Simulation summary

Within DFT-PBEsol, Ti3C in R-3c, no. 167 is found to have a cell volume per atom of 14.0 Å³/atom.
CoSn2 in I4/mcm, no. 140 (uniaxial [110] strain of -1.5%) was studied in DFT-HSE06, where its cell volume per atom equals 17.6 Å³/atom. Experiment gives unstrained CoSn2 (I4/mcm) a volume of 18.42 Å³/atom (diffraction).
Within PET-OMat-S (machine-learned potential), MgZn2O3 in I-4m2, no. 119 (at 5 GPa) is found to have a cell volume per atom of 11.9 Å³/atom.
Within rVV10, Ac3H3I2ClBr3 in Cm is found to have a cell volume per atom of 29.7 Å³/atom.
L12-ordered Pt3Cu was studied in rSCAN, where its cell volume per atom equals 14.4 Å³/atom.
Ge3Si in R3m, no. 160 (biaxially strained by -1% in the (0001) plane) was studied in DFT-r2SCAN, where its cell volume per atom equals 21.7 Å³/atom.
WMoTe4 in Cmm2, no. 35 was studied in vdW-DF, where its cell volume per atom equals 29.4 Å³/atom.
Co2CuAl in Fmmm was studied in MACE-MPA-0 (machine-learned potential), where its cell volume per atom equals 11.6 Å³/atom.
Within DFT-r2SCAN, NaAgCdSiS2Se2 in P1, no. 1 is found to have a cell volume per atom of 24.6 Å³/atom.
Within HISS+SOC, Mg2ScPd2 in C2/m, no. 12 (uniaxial [001] strain of +0.8%) (remark: doubtful: it relaxed to a cell whose proportions differ from the given one's by over 8%) is found to have a cell volume per atom of 17.8 Å³/atom.
Within rMS-RPBEl, pyrite-type MgTe2 in Pa-3, no. 205 is found to have a cell volume per atom of 30.1 Å³/atom. In the lab, MgTe2 (Pa-3) shows a volume of 28.89 Å³/atom (diffraction).
Mn2FeSi in P4/mmm, no. 123 was studied in vdW-DF-cx, where its cell volume per atom equals 10.7 Å³/atom.
Ga5P2As2Sb in R3m, no. 160 (biaxially strained by +0.5% in the (10-10) plane) was studied in DFT-PBEsol, where its cell volume per atom equals 22.9 Å³/atom.
Within DFT (LDA), Na2CdSiS2Se2 in Fmm2 is found to have a cell volume per atom of 24.8 Å³/atom.
Sr2HfS4 in I4/mmm, no. 139 was studied in PET-OMat-S (machine-learned potential), where its cell volume per atom equals 26.1 Å³/atom.
Within optB88-vdW, CaMnTe2O8 in C2/m, no. 12 is found to have a cell volume per atom of 14.1 Å³/atom.